Computed values

Crystal, Space group, Functional, Lattice constant a [Å], experiment
ScRh3, Pm-3m, rVV10, 3.956, a = 3.909 Å (diffraction)